{"compound": "ordered InTe₀.₅Se₀.₅", "system": "2D form, +2% in-plane uniaxial strain perpendicular to the shortest lattice vector, other dimensions fixed", "method": "SevenNet-l3i5 (machine-learned potential)", "remark": "without LO-TO splitting", "highest-frequency Γ mode without LO–TO splitting [1/cm]": 192}
{"compound": "germanium carbide (GeC)", "space_group": "P3m1", "system": "-3% (0001) biaxial strain", "method": "MACE-MPA-0 (machine-learned potential)", "remark": "without LO-TO splitting", "highest-frequency Γ mode without LO–TO splitting [1/cm]": 715}
{"compound": "wurtzite cadmium telluride", "space_group": "P6₃mc", "system": "relaxed from Cmc2_1", "measured": "CdTe (P63mc): band gap 1.47 eV (film, UV-Vis absorption)", "method": "r2SCAN meta-GGA", "calculated lowest direct bandgap [eV]": 1.201}
{"compound": "AuAgHg2", "space_group": "Pmm2", "system": "-2.25% biaxial strain in the (001) plane, other dimensions held", "method": "DFT (PBEsol)", "electronic density of states at the Fermi level N(EF) [states/eV per atom]": 0.316, "half-trace of the in-plane stress tensor (compression negative) [GPa]": -6.160}
{"compound": "YAg₂ScH₈", "space_group": "I-4", "method": "DFT-LDA", "harmonic average of the effective mass of holes over crystal directions [m_e]": 0.354}
{"compound": "ordered PbSe₀.₅Te₀.₅", "space_group": "P3m1", "method": "vdW-DF-C09", "V/N [Å3/atom]": 39}
{"compound": "YVSe₄", "space_group": "P-6m2", "method": "PBE+D3(BJ)", "calculated E_gap [eV]": 0.0}
{"compound": "Mn₃Co₄Ni", "space_group": "Amm2", "method": "revPBE", "remark": "doubtful: it includes the strain energy of another functional's geometry", "ΔEf [eV per atom]": 0.2}
{"compound": "PtNi₃", "space_group": "Cmmm", "method": "DFT (PBE)", "DOS within ~0.2 eV of EF [states/eV per atom]": 1.527, "average band velocity magnitude at EF [10⁵ m/s]": 2.487, "DOS spin polarization near EF [%]": -68.46, "maximum spin magnetic moment on a single atom [μ_B]": 0.803}
{"compound": "ordered W₀.₇₅Mo₀.₂₅S₂", "system": "2D form, uniaxially strained in-plane by +2%, normal to a shortest lattice vector", "method": "HSE06@PBE", "electron affinity (EA) [eV]": 3.7}
{"compound": "YCoSi", "space_group": "Pnma", "method": "DFT (PBE)", "V/N [Å3/atom]": 17}
{"compound": "YSc₄N₅", "space_group": "C2/m", "system": "biaxially strained by +2% in the (001) plane, cell otherwise fixed", "method": "DFT-LDA", "strain energy [meV/atom]": 14.77, "half-trace of the in-plane stress tensor (compression negative) [GPa]": 9.633}